In the lab, Mg3Al2Si3O12 (Ia-3d) shows a band gap of 8.7 eV (pyrope, 300 K, normal-incidence specular reflectance). When pyrope (Mg3Al2Si3O12) is calculated with r2SCANh, the computed band-gap energy is 7.03 eV.
Experimentally, Re (P63/mmc) has a cohesive energy of 775 kJ/mol (atomization enthalpy at 0 K). We ran r2SCAN on hcp rhenium and found that its cohesive energy is 7.54 eV per atom.
When CsF (Fm-3m) is measured, the C44 is 7.03 GPa (NaCl structure). We ran r2SCAN+D4 on rock-salt cesium fluoride and found that its elastic tensor component C33 is 52.9 GPa, its elastic tensor component C44 is 7.1 GPa and its elastic tensor component C66 is 7.1 GPa.
When BaZnP2O7 (P-1) is measured, the volume is 13.01 Å³/atom (diffraction). We ran r2SCAN+D3 on BaZnP2O7 (barium zinc pyrophosphate) [P-1, No. 2] and found that its cell volume per atom is 12.9 A^3/atom.
In the lab, YFe3 (R-3m) shows a = 5.133, c = 24.6 Å (PuNi3 type). When YFe3 [R-3m] is calculated with PBEsol, the length of lattice vector a is 4.981 Å and the lattice constant c is 23.815 Å.
Experiment gives RuO2 (P42/mnm) a highest zone-centre phonon of 716 cm⁻¹ (rutile, single crystal, B2g, highest of Raman-active modes only, Raman scattering). When RuO2 (ruthenium(IV) oxide) [P42/mnm, No. 136] is calculated with LAK (remark: without LO-TO splitting), the maximum zone-center phonon frequency (no LO-TO splitting) is 695 1/cm.
Experimentally, FeCl2 (R-3m) has a saturation moment per atom of 1.467 μB (single crystal, in a saturating field, 4.2 K, saturation magnetisation above the metamagnetic transition). When CdCl2-type ferrous chloride is calculated with rVV10 (remark: in its own antiferromagnetic order), the magnetic moment is 0.00 Bohr magnetons per atom.
We ran MS2 on CsCl-type HfCo and found that its local spin moment on Hf is 0.12 μ_B and its local spin moment on Co is 1.30 μ_B.